## Ta₄InC₂As (P6̄m2)
PET-OMat-S (machine-learned potential) results
elastic constant C44: 130.3 GPa
Hill-averaged Poisson ratio: 0.247
aggregate compressional wave velocity VP: 5.045 km s⁻¹
shear sound speed (polycrystalline): 2.924 km s⁻¹
θD from the mean sound velocity: 390.3 K

## FeCo2Pd (P3m1)
EAM (force field) results
elastic constant C44: 47.70 GPa
Hill-averaged Poisson ratio: 0.354
aggregate compressional wave velocity VP: 4.983 km s⁻¹
shear sound speed (polycrystalline): 2.367 km s⁻¹
θD from the mean sound velocity: 343.1 K

## Y₂MnPt₉ intermetallic (I4/mmm)
PET-OMat-S (machine-learned potential) results
remark: not the ground state
elastic constant C44: 18.87 GPa
Hill-averaged Poisson ratio: 0.403
aggregate compressional wave velocity VP: 3.547 km s⁻¹
shear sound speed (polycrystalline): 1.430 km s⁻¹
θD from the mean sound velocity: 188.3 K

## EuPd₅ intermetallic (F4̄3m)
DFT (r2SCAN) results
elastic constant C44: 48.58 GPa
highest spin magnetic moment among all atomic sites: 6.643 Bohr magnetons
Hill-averaged Poisson ratio: 0.353
aggregate compressional wave velocity VP: 4.164 km s⁻¹
shear sound speed (polycrystalline): 1.982 km s⁻¹
θD from the mean sound velocity: 255.1 K

## magnesium mercury zinc sulfide MgHgZnS₃ (P3m1)
PET-MAD-S 1.6+D3(BJ) (machine-learned potential) results
elastic constant C44: 16.51 GPa
Hill-averaged Poisson ratio: 0.358
aggregate compressional wave velocity VP: 4.349 km s⁻¹
shear sound speed (polycrystalline): 2.043 km s⁻¹
θD from the mean sound velocity: 243.1 K

## Ni5AuIn2 (I4/mmm)
SevenNet-l3i5 (machine-learned potential) results
elastic constant C44: 62.93 GPa
Hill-averaged Poisson ratio: 0.348
aggregate compressional wave velocity VP: 4.328 km s⁻¹
shear sound speed (polycrystalline): 2.089 km s⁻¹
θD from the mean sound velocity: 289.1 K

## Pb4CdSe2Te3 (R3m)
MACE-MPA-0 (machine-learned potential) results
elastic constant C44: 18.50 GPa
Hill-averaged Poisson ratio: 0.348
aggregate compressional wave velocity VP: 2.767 km s⁻¹
shear sound speed (polycrystalline): 1.335 km s⁻¹
θD from the mean sound velocity: 141.0 K

## Hg₃BeSTe₃ (R3m)
DFT (PBEsol) results
elastic constant C44: 14.29 GPa
Hill-averaged Poisson ratio: 0.352
aggregate compressional wave velocity VP: 3.068 km s⁻¹
shear sound speed (polycrystalline): 1.466 km s⁻¹
θD from the mean sound velocity: 159.7 K

## Ta₄V₅ intermetallic (P3̄m1)
SevenNet-0 (machine-learned potential) results
elastic constant C44: 39.37 GPa
Hill-averaged Poisson ratio: 0.407
aggregate compressional wave velocity VP: 4.686 km s⁻¹
shear sound speed (polycrystalline): 1.856 km s⁻¹
θD from the mean sound velocity: 249.9 K

## Cu3Si (Fm-3m), on the lattice of Fe3Si
hybrid DFT (HSE06) results
elastic constant C44: 100.3 GPa
Hill-averaged Poisson ratio: 0.393

## WAu4 (R-3m)
PET-OMat-S (machine-learned potential) results
elastic constant C44: 16.98 GPa
Hill-averaged Poisson ratio: 0.462
aggregate compressional wave velocity VP: 3.052 km s⁻¹
shear sound speed (polycrystalline): 0.807 km s⁻¹
θD from the mean sound velocity: 105.8 K

## Pt (Fm3̄m)
DFT (LDA) results
elastic constant C44: 89.67 GPa
Hill-averaged Poisson ratio: 0.388
aggregate compressional wave velocity VP: 4.256 km s⁻¹
shear sound speed (polycrystalline): 1.822 km s⁻¹
θD from the mean sound velocity: 250.1 K
experimental value: C44 = 76.5 GPa (fcc), Poisson's ratio = 0.38 (fcc, commercial purity), longitudinal speed of sound = 3.96 km/s (298 K), transverse speed of sound = 1.67 km/s (298 K), Debye temperature = 226 K (from elastic constants, from elastic moduli)